Simulation summary

| compound | symmetry | system | functional | remark | result | expt. |
|---|---|---|---|---|---|---|
| ScGe2SbSe5 | Cm | - | DFT-HSE06 | doubtful | computed band gap 0.95 eV | - |
| Cd$_{3}$Sn$_{2}$STe$_{4}$ | #160 | - | rMS-RPBEl | - | computed smallest direct gap 1.291 eV | - |
| ordered AlAs$_{0.4}$Sb$_{0.6}$ | #166 | -3% (11$\bar{2}$0) biaxial strain | DFT-r2SCAN | - | lattice constant c 48.32 Å; density 5.234 g/cm³; mean distance to the nearest neighbour 2.647 Å; shortest distance from Sb to its first shell of neighbours 2.760 Å; longest distance from Sb to its first shell of neighbours 2.885 Å; strain normal to the (11-20) plane 2.886 % | - |
| LaCaS$_{2}$ | #166 | same cell size and shape as CaYS$_{2}$ | DFT-PBEsol | - | resistivity from phonons at 300 K (in the basal plane) 18.35 μΩ cm; resistivity from phonons at 300 K (along c) 21.31 μΩ cm; electron-phonon coupling constant λ 0.298; electrons' mean free path at 300 K 9.126 nm | - |
| CSe$_{2}$ | #20 | - | DD-r²SCANH | - | computed smallest direct gap 1.561 eV | - |
| ZnLi$_{2}$Si | #216 | - | B3PW91 | - | computed band gap 1.04 eV | - |
| ordered Hf$_{0.5}$Zr$_{0.5}$Zn | #225 | - | DFT-r2SCAN | - | lattice constant a 6.602 Å; density 9.244 g/cm³; mean distance to the nearest neighbour 2.859 Å | - |
| Ir$_{6}$RuZr | #123 | - | DFT-HSE06 | - | computed band gap 0.00 eV | - |
| Hg$_{2}$Cd$_{4}$S$_{3}$TeSe$_{2}$ | #8 | -3.6% (001) biaxial strain | DFT-PBEsol | - | volume 26.4 Å³ per atom | - |
| ordered InPSTe$_{2.5}$Se$_{0.5}$ | #1 | under uniaxial strain of +1% in the [010] direction | DFT-r2SCAN | - | lattice constant a 6.657 Å; lattice constant b 6.861 Å; density 4.516 g/cm³; mean distance to the nearest neighbour 2.330 Å; shortest distance from S to its first shell of neighbours 2.049 Å; longest distance from S to its first shell of neighbours 2.051 Å | - |
| ordered Cs$_{0.8}$K$_{0.2}$Cl$_{0.2}$I$_{0.8}$ | #71 | - | MACE-MPA-0 (machine-learned potential) | doubtful: the cell and its end members may not have kept one structure | energy of mixing from Cs5ClI4 and K5ClI4 in the Immm structure 6.495 meV/atom | - |
| SnInAu$_{2}$Sb$_{2}$ | #160 | - | DFT-HSE06 | - | computed band gap 0.00 eV | - |
| Cs2AuBi | Cmcm | - | PET-OMAD-S (machine-learned potential) | - | volume 41.8 Å³ per atom | - |
| K$_{2}$GeCl$_{6}$ | #87 | - | r²SCAN+D3(BJ)-ATM | - | static permittivity 6.6 | - |
| InGeTe$_{2}$ | #166 | - | SCAN | - | volume 28.0 Å³ per atom | - |
| ZnCu$_{2}$Ti$_{3}$ | #123 | same cell size and shape as Sc$_{3}$Cu$_{2}$Zn | DFT-HSE06 | - | computed band gap 0.00 eV | - |
| HgLiBr$_{3}$ | #12 | -0.5% (001) biaxial strain | HSE06+D3(BJ) | without LO-TO splitting | top optical phonon 294 cm⁻¹ | - |
| V$_{2}$YLaO$_{8}$ | #119 | under an applied pressure of 3 GPa | DFT-r2SCAN | - | volume 13.9 Å³ per atom | - |
| VCsBr$_{6}$ | #12 | - | DFT-r2SCAN | without LO-TO splitting | top optical phonon 228 cm⁻¹ | - |
| ordered Cd$_{0.5}$Hg$_{0.5}$Se$_{0.75}$Te$_{0.25}$ | #6 | - | DFT-r2SCAN | - | energy of formation -0.47 eV per atom | - |
| B20 RuGe | - | - | HISS | - | computed smallest direct gap 0.955 eV | band gap = 0.15 eV (B20 cubic, ceramic, electrical resistivity) |
| ordered Sc$_{0.6}$Al$_{0.4}$N | #166 | +3% (0001) biaxial strain, out-of-plane dimension fixed | DFT-PBEsol | without LO-TO splitting | top optical phonon 685 cm⁻¹ | - |
| KHI$_{2}$ | #140 | - | DFT-HSE06 | - | computed band gap 4.75 eV | - |
| Zr$_{2}$N | #166 | - | SOGGA | - | density of states within about 0.2 eV of the Fermi level 0.670 states/eV per atom; mean Fermi velocity 4.068 10⁵ m/s; Drude plasma energy (mean over directions) 4.674 eV; Drude plasma energy (in the basal plane) 4.593 eV; Drude plasma energy (along c) 4.833 eV; resistivity times mean free path, ρλ (mean over directions) 10.36 10⁻¹⁶ Ω m² | - |
| SnPb$_{4}$Te$_{5}$ | #12 | - | GFN1-xTB (tight binding) | without LO-TO splitting | top optical phonon 177 cm⁻¹ | - |
| In$_{2}$K$_{3}$Br$_{5}$ | #139 | sheared by +2.25% between the [110] and [001] axes | DFT-HSE06 | - | computed smallest direct gap 2.517 eV; energy relative to the unstrained cell 0.249 meV/atom; shear stress 0.095 GPa | - |
| GeSi$_{6}$C | #156 | same cell size and shape as SnSi$_{6}$C | PET-OMat-S (machine-learned potential) | without LO-TO splitting | top optical phonon 579 cm⁻¹ | - |
| CaGe$_{3}$S$_{4}$ | #6 | - | GW (G0W0@r²SCAN) | - | computed band gap 1.06 eV | - |
| ScHBrI | #160 | - | vdW-DF-cx | - | volume 21.2 Å³ per atom | - |
| GaRhEu | #129 | - | DFT-PBEsol | - | density 8.550 g/cm³; mean distance to the nearest neighbour 2.691 Å; lattice constant a 4.278 Å; lattice constant c 6.888 Å; mean distance from the Eu site to its 9 nearest neighbours 3.134 Å | - |
| In$_{2}$Ni$_{3}$Se$_{2}$ shandite | - | -0.75% (11$\bar{2}$0) biaxial strain | DFT-PBEsol | - | lowest optical phonon at the zone centre (negative if imaginary) 81.24 cm⁻¹ | - |
| Ta$_{2}$O$_{5}$ | #12 | -2% (100) biaxial strain | DFT-r2SCAN | - | longest distance from Ta to its first shell of neighbours 2.102 Å; strain normal to the (100) plane 1.076 % | - |